According to DFT (PBEsol), rhombohedral CGe$_4$ (No. 166) (remark: without LO-TO splitting) has a highest Γ-point phonon frequency of 626 cm-1.
At the rev-vdW-DF2 level, GeBiSbTe4 (P21/m) shows a ΔE$_f$ of -0.15 eV atom⁻¹.
According to BEEF-vdW, the (10-10) surface of MgCuP (P-62m) (16.3 Å film) has an electron work function of 3.34 eV.
At the HSE06 hybrid DFT level, a Br dopant on a Te site (site 3 of 4) in a sheet of ordered HfSe$_{1.2}$Te$_{0.8}$ (1/8 substitution) shows a calculated largest E$_g$ near the Fermi energy of 0.596 eV and a calculated E$_{gap}$ (HOMO-LUMO) of 0.000 eV.
At the HSE06 hybrid DFT level, Pb7S3Se4 (Cm) shows a calculated largest E$_g$ near the Fermi energy of 0.817 eV and a calculated E$_{gap}$ (HOMO-LUMO) of 0.817 eV.
At the HSE06 hybrid DFT level, the monoclinic ordered Mg$_{0.5}$Zn$_{0.5}$SiO$_3$(001) surface (No. 15) (5.0 Å slab) shows a calculated smallest valence-to-conduction band gap at the same k-point of 4.562 eV.
At the r2SCAN meta-GGA level, the (001) surface of LaNiCu2 (P-1) (12.0 Å film) shows a mean NN distance of 2.530 Å, a slab thickness d between the centres of the outermost atoms of 9.917 Å and a shortest interatomic distance d$_{min}$ of 2.388 Å.
At the HSE06 hybrid DFT level, the orthorhombic Al$_3$Ir$_2$La(110) surface (No. 63) (6.2 Å slab) shows an electron work function of 3.35 eV.
At the PET-OMat-S (machine-learned potential) level, rhombohedral MnS$_3$SeY$_2$ (No. 166) shows a B$_0$ of 61 GPa.
According to rVV10, a sheet of Bi2PoSe2 (R3m) (2 layers) has a cleavage energy of 0.56 J/m^2.
According to r²SCAN+D3(BJ), a neutral Cl vacancy in trigonal BiCdCl$_6$K (No. 149) (cell size N$_{atoms}$ = 27) has a total spin magnetic moment of the cell of 1 μB and a maximum site-projected spin moment of 0.369 μB.
At the r²SCAN+D4 level, tetragonal BeCdHg$_2$Te$_4$ (No. 121) shows an electron band mass of 0.07 m_e.
At the r²SCAN+SOC level, a neutral Au interstitial in Ni6AuAg3In2 (P3m1) (36-atom cell) shows an electronic density of states near the Fermi level (within about 0.4 eV) of 0.928 states/eV per atom.
At the DFT (PBEsol) level, Ta substituting for Zr (6-fold site) in Sc2Zr3C4 (C2/m) (1 in 9) shows an energy of substitution of -0.21 eV.
At the DFT (PBEsol) level, a neutral Se vacancy (site 2 of 7) in rhombohedral ordered Cd$_{0.625}$Zn$_{0.375}$S$_{0.125}$Se$_{0.875}$ (No. 160) (48-site supercell, all Δμ = 0 relative to the elemental phases) shows a formation enthalpy of 2.38 eV.
Measurements on NiSbS (P213) find a volume of 16.95 Å³/atom (diffraction). According to r2SCAN meta-GGA, ullmannite (nickel antimonide sulfide) has a volume per atom of 17.4 A^3/atom.